Q: What does r2SCAN+D3(BJ) give for LaHBrI [R3m] (keeping the LaFBrI lattice) (remark: without LO-TO splitting)?
A: The highest phonon wavenumber at q = 0 (without LO–TO splitting) is 851 cm^-1.

Q: What does r²SCAN give for W2Cu3Zn [P4/mmm] (remark: doubtful: two programs disagree under PBEsol)?
A: The ρ_0λ averaged over transport directions is 9.691 10⁻¹⁶ Ω m² and the out-of-plane (c-axis) ρλ product is 17.05 10⁻¹⁶ Ω m².

Q: What does PBEsol give for Ga2Al2P3Bi [P3m1]?
A: The cell volume per atom is 22.7 Å³/atom.

Q: What does MACE-MPA-0 (machine-learned potential) give for K3Hf2ZrTe6 [Cm]?
A: The modulus of rigidity (Hill average) is 16.52 GPa, the Hill-averaged Young's modulus is 42.46 GPa, the maximum zone-centre phonon frequency ω_max of the modelled cell is 158.0 cm^-1, the mixing enthalpy with respect to R3m KZrTe2 and R3m KHfTe2 is -1.686 meV/atom, the Poisson's ratio ν_H in the Hill approximation is 0.285 and the longitudinal acoustic velocity (polycrystalline average) is 3.093 km/s.

Q: What does PET-OMat-S (machine-learned potential) give for CaNi2GaSi (calcium nickel gallium silicide) [I4mm]?
A: The formation energy is -0.54 eV atom⁻¹.

Q: What does r2SCAN+D3(BJ)-ATM give for Ge3P4 [P31c] (remark: doubtful)?
A: The mean clamped-ion dielectric constant is 14.07 and the n_∞ (orientational average) is 3.750.

When AgAlO2 (Pna21) is measured, a = 5.431, b = 6.98, c = 5.375 Å (diffraction, on the paper's own axes).
Task: estimate the HSE06 result for AgAlO2 [Pna21].
Answer: mass density 5.392 g/cm³, mean nearest-neighbour (NN) spacing 1.910 Å, a 5.451 Å, cell length b 6.975 Å, lattice constant c 5.405 Å and mean distance between the silver site and the 4 closest atoms 2.413 Å

Task: estimate the PBEsol+U result for CuAg2O (copper silver oxide) [C2/m].
Answer: mean density of states in a window of roughly ±0.4 eV centred on E_F 0.272 states/eV per atom

Q: What does PBEsol give for SrSnPbTe3 (strontium tin lead telluride) [Imm2]?
A: The calculated smallest direct gap is 1.027 eV.

Q: What does HSE06 give for CsRbV2As4 (cesium rubidium vanadium arsenide) [F-43m]?
A: The mean density of states in a window of roughly ±0.2 eV centred on E_F is 0.431 states/eV per atom.

Task: estimate the HSE06 result for Nb2Hf2CN3 [Pmmm].
Answer: calculated band gap 0.00 eV

Task: estimate the PBEsol result for the Nd-Ir-Pt compound Nd2Ir3Pt [R-3m] (remark: doubtful).
Answer: mass density 16.29 g/cm³

Q: What does r²SCAN give for Ni2GeSi [Pmn2_1]?
A: The electrical resistivity at 300 K is 10.5 μΩ cm.

Task: estimate the BEEF-vdW result for Zr2CoSi2 (zirconium cobalt silicide) [Immm].
Answer: formation energy -0.86 eV atom⁻¹

Q: What does SevenNet-0 (machine-learned potential) give for the Ir-Cu compound Ir4Cu3 [R3]?
A: The formation energy is 0.16 eV atom⁻¹.

Q: What does r²SCAN give for Sr2ScNbO6 (strontium scandium niobium oxide) [C2/m] (under +1.2% shear between [001] and [010]) (remark: without LO-TO splitting)?
A: The highest phonon wavenumber at q = 0 (without LO–TO splitting) is 819 cm^-1.